First-principles data

| Crystal | Symmetry | Functional | Remark | Result | experimental value |
|---|---|---|---|---|---|
| Sm₃(BO₃)S₃ | P1̄ | r2SCAN | - | highest phonon frequency 1339 cm-1; highest longitudinal phonon frequency at gamma 1339 cm-1; mean phonon frequency 340 cm-1; Debye temperature of the mean phonon frequency 653 K; widest phonon gap 293 cm-1; zero point energy 63.3 meV/atom | - |
| Pd₅TlAs | P4/mmm | r2SCAN | - | highest phonon frequency 247 cm-1; mean phonon frequency 131 cm-1; Debye temperature of the mean phonon frequency 251 K; widest phonon gap 15 cm-1; zero point energy 24.3 meV/atom; isochoric specific heat at 298 K 0.207 J/(g K) | - |
| alpha-osmium tetraphosphide | - | r2SCAN | - | highest phonon frequency 534 cm-1; mean phonon frequency 327 cm-1; Debye temperature of the mean phonon frequency 628 K; widest phonon gap 23 cm-1; zero point energy 60.9 meV/atom; isochoric specific heat at 298 K 0.318 J/(g K) | - |
| monoclinic Nb6C5 | C2/m | r2SCAN | - | highest phonon frequency 696 cm-1; mean phonon frequency 383 cm-1; Debye temperature of the mean phonon frequency 735 K; widest phonon gap 217 cm-1; zero point energy 71.2 meV/atom; isochoric specific heat at 298 K 0.328 J/(g K) | - |
| Ag₆CoF₁₂ | P1̄ | r²SCAN+U | may be too low, without LO-TO splitting | highest phonon frequency 497 cm-1 | - |
| Ba₄FeRuO₈ | Cmmm | r²SCAN+U | - | highest phonon frequency 686 cm-1; mean phonon frequency 269 cm-1; Debye temperature of the mean phonon frequency 515 K; widest phonon gap 0 cm-1; zero point energy 49.9 meV/atom; isochoric specific heat at 298 K 0.355 J/(g K) | - |
| TaS4 | C2/c | r²SCAN+rVV10 | - | highest phonon frequency 531 cm-1; mean phonon frequency 253 cm-1; Debye temperature of the mean phonon frequency 485 K; widest phonon gap 155 cm-1; zero point energy 47.0 meV/atom; isochoric specific heat at 298 K 0.349 J/(g K) | - |
| VP₂O₇ | C2/c | r²SCAN+U | - | highest phonon frequency 1365 cm-1; highest longitudinal phonon frequency at gamma 1356 cm-1; mean phonon frequency 536 cm-1; Debye temperature of the mean phonon frequency 1027 K; widest phonon gap 75 cm-1; zero point energy 99.6 meV/atom | - |
| Mn₃SbTe₃ | P6₃/m | r²SCAN+rVV10 | - | highest phonon frequency 211 cm-1; mean phonon frequency 119 cm-1; Debye temperature of the mean phonon frequency 228 K; widest phonon gap 33 cm-1; zero point energy 22.1 meV/atom; isochoric specific heat at 298 K 0.253 J/(g K) | - |
| Mg₂Pd₃O₈ | C2/m | r2SCAN | - | highest phonon frequency 710 cm-1; highest longitudinal phonon frequency at gamma 710 cm-1; mean phonon frequency 405 cm-1; Debye temperature of the mean phonon frequency 776 K; widest phonon gap 0 cm-1; zero point energy 75.2 meV/atom | - |
| rhombohedral dysprosium oxyfluoride | - | r2SCAN | - | highest phonon frequency 584 cm-1; highest longitudinal phonon frequency at gamma 584 cm-1; mean phonon frequency 292 cm-1; Debye temperature of the mean phonon frequency 561 K; widest phonon gap 0 cm-1; zero point energy 54.3 meV/atom | - |
| BiCrGeO₆ | P4₂nm | r²SCAN+U | - | highest phonon frequency 764 cm-1; mean phonon frequency 393 cm-1; Debye temperature of the mean phonon frequency 753 K; widest phonon gap 80 cm-1; zero point energy 73.0 meV/atom; isochoric specific heat at 298 K 0.382 J/(g K) | - |
| gamma-molybdenum monocarbide | P6̄m2 | r2SCAN | - | highest phonon frequency 721 cm-1; mean phonon frequency 436 cm-1; Debye temperature of the mean phonon frequency 837 K; widest phonon gap 117 cm-1; zero point energy 81.2 meV/atom; isochoric specific heat at 298 K 0.319 J/(g K) | MoC (phase not stated): Debye temperature = 620 K |
| Ba4SrFe5O15 | P4/mmm | r²SCAN+U | has imaginary modes; may be too low, without LO-TO splitting | highest phonon frequency 506 cm-1 | - |
| La₂O₂(O₂) | C2/m | r2SCAN | - | highest phonon frequency 907 cm-1; mean phonon frequency 283 cm-1; Debye temperature of the mean phonon frequency 542 K; widest phonon gap 370 cm-1; zero point energy 52.5 meV/atom; isochoric specific heat at 298 K 0.368 J/(g K) | - |
| Ag₂BeSiTe₄ | I4̄ | r²SCAN+rVV10 | - | highest phonon frequency 455 cm-1; highest longitudinal phonon frequency at gamma 448 cm-1; mean phonon frequency 168 cm-1; Debye temperature of the mean phonon frequency 322 K; widest phonon gap 177 cm-1; zero point energy 31.2 meV/atom | - |
| CuPdTeO₆ | C2/c | r2SCAN | - | highest phonon frequency 684 cm-1; highest longitudinal phonon frequency at gamma 682 cm-1; mean phonon frequency 393 cm-1; Debye temperature of the mean phonon frequency 754 K; widest phonon gap 109 cm-1; zero point energy 73.1 meV/atom | - |
| body-centered cubic vanadium | - | r2SCAN | - | highest phonon frequency 269 cm-1; mean phonon frequency 180 cm-1; Debye temperature of the mean phonon frequency 345 K; widest phonon gap 0 cm-1; zero point energy 33.4 meV/atom; isochoric specific heat at 298 K 0.458 J/(g K) | Debye temperature = 380 K (calorimetric, low-temperature limit) |
| MgAl2TeO6 | C2/c | r2SCAN | - | highest phonon frequency 962 cm-1; highest longitudinal phonon frequency at gamma 962 cm-1; mean phonon frequency 424 cm-1; Debye temperature of the mean phonon frequency 813 K; widest phonon gap 44 cm-1; zero point energy 78.8 meV/atom | - |
| BaZn5 | Cmcm | r2SCAN | - | highest phonon frequency 237 cm-1; mean phonon frequency 122 cm-1; Debye temperature of the mean phonon frequency 234 K; widest phonon gap 0 cm-1; zero point energy 22.7 meV/atom; isochoric specific heat at 298 K 0.312 J/(g K) | - |
| ordered Zr₀.₅Ti₀.₅N | P4/mmm | r2SCAN | - | highest phonon frequency 632 cm-1; mean phonon frequency 346 cm-1; Debye temperature of the mean phonon frequency 663 K; widest phonon gap 99 cm-1; zero point energy 64.3 meV/atom; isochoric specific heat at 298 K 0.465 J/(g K) | - |
| 6H-zinc selenide | - | r2SCAN | - | highest phonon frequency 249 cm-1; highest longitudinal phonon frequency at gamma 249 cm-1; mean phonon frequency 154 cm-1; Debye temperature of the mean phonon frequency 295 K; widest phonon gap 0 cm-1; zero point energy 28.6 meV/atom | ZnSe (F-43m): Debye temperature = 278.5 K (from elastic constants, ultrasonic elastic constants at low temperature); ZnSe (zincblende, F-43m): zone-centre LO phonon = 246 cm⁻¹ (infrared lattice spectra) |
| kyanite (Al₂SiO₅) | - | r2SCAN | - | highest phonon frequency 1094 cm-1; highest longitudinal phonon frequency at gamma 1093 cm-1; mean phonon frequency 529 cm-1; Debye temperature of the mean phonon frequency 1015 K; widest phonon gap 96 cm-1; zero point energy 98.4 meV/atom | Al2SiO5 (sillimanite, Pnma): Debye temperature = 772 K (from elastic constants) |
| Mo₃Al₈ | C2/m | r2SCAN | may be too low, without LO-TO splitting | highest phonon frequency 430 cm-1 | - |
| BaIn4F12 | Im-3m | r2SCAN | has imaginary modes; may be too low, without LO-TO splitting | highest phonon frequency 414 cm-1 | - |
| InO | I4/mmm | r2SCAN | - | highest phonon frequency 590 cm-1; mean phonon frequency 281 cm-1; Debye temperature of the mean phonon frequency 538 K; widest phonon gap 34 cm-1; zero point energy 52.2 meV/atom; isochoric specific heat at 298 K 0.318 J/(g K) | - |
| CuInGa₄Te₈ | P4̄2m | r²SCAN+rVV10 | - | highest phonon frequency 237 cm-1; highest longitudinal phonon frequency at gamma 237 cm-1; mean phonon frequency 123 cm-1; Debye temperature of the mean phonon frequency 237 K; widest phonon gap 6 cm-1; zero point energy 23.0 meV/atom | - |
| Cs₃AuSi₄ | Pmmn | r2SCAN | - | highest phonon frequency 468 cm-1; mean phonon frequency 155 cm-1; Debye temperature of the mean phonon frequency 297 K; widest phonon gap 93 cm-1; zero point energy 28.7 meV/atom; isochoric specific heat at 298 K 0.262 J/(g K) | - |
| Ba₂Ag₂ThSe₅ | C2/m | r²SCAN+rVV10 | - | highest phonon frequency 206 cm-1; highest longitudinal phonon frequency at gamma 206 cm-1; mean phonon frequency 108 cm-1; Debye temperature of the mean phonon frequency 208 K; widest phonon gap 0 cm-1; zero point energy 20.2 meV/atom | - |
| BaSi2-type barium digermanide | - | r2SCAN | - | highest phonon frequency 289 cm-1; mean phonon frequency 118 cm-1; Debye temperature of the mean phonon frequency 226 K; widest phonon gap 66 cm-1; zero point energy 21.9 meV/atom; isochoric specific heat at 298 K 0.256 J/(g K) | - |
| CdIn₄P₄Se | R3m | r²SCAN+rVV10 | - | highest phonon frequency 341 cm-1; highest longitudinal phonon frequency at gamma 339 cm-1; mean phonon frequency 189 cm-1; Debye temperature of the mean phonon frequency 363 K; widest phonon gap 70 cm-1; zero point energy 35.2 meV/atom | - |
| cubic antiperovskite Sr₃BiN | - | r²SCAN+rVV10 | - | highest phonon frequency 414 cm-1; highest longitudinal phonon frequency at gamma 345 cm-1; mean phonon frequency 145 cm-1; Debye temperature of the mean phonon frequency 278 K; widest phonon gap 25 cm-1; zero point energy 26.9 meV/atom | - |